DFT results

Li₂MgTl (F4̄3m); linear response in r2SCAN; electron-phonon coupling λ: 0.39
CaCuIn2 (Cmcm); linear response in PBEsol; electron-phonon coupling λ: 0.25
Ti₃Ta₂Mo₂Zn (P4/mmm); linear response in PBEsol; electron-phonon coupling λ: 0.98
Zr₂Mo₃Al (P6₃/mmc); linear response in r2SCAN; electron-phonon coupling λ: 0.56
In₂Pb₄Sn (R3̄m); linear response in PBEsol; electron-phonon coupling λ: 1.31
L12 LaPd₃ (Pm3̄m); linear response in PBEsol; electron-phonon coupling λ: 0.12
BaRu₂Sb₂ (I4/mmm); linear response in PBEsol; electron-phonon coupling λ: 0.18
Li₇Tl (Fm3̄m); linear response in r2SCAN; electron-phonon coupling λ: 0.51
LaPtSi₃ (I4mm); linear response in r2SCAN; electron-phonon coupling λ: 0.40; vs expt.: electron–phonon coupling constant 0.47 (polycrystal, by McMillan's formula, from Tc and Debye temperature)
LaRh₂P₂ (P4/nmm); linear response in PBEsol; electron-phonon coupling λ: 0.58
Ir₃Si (I4/mcm); linear response in PBEsol; electron-phonon coupling λ: 0.48
Hf₄RuPd (P4/mmm); linear response in PBEsol; electron-phonon coupling λ: 0.42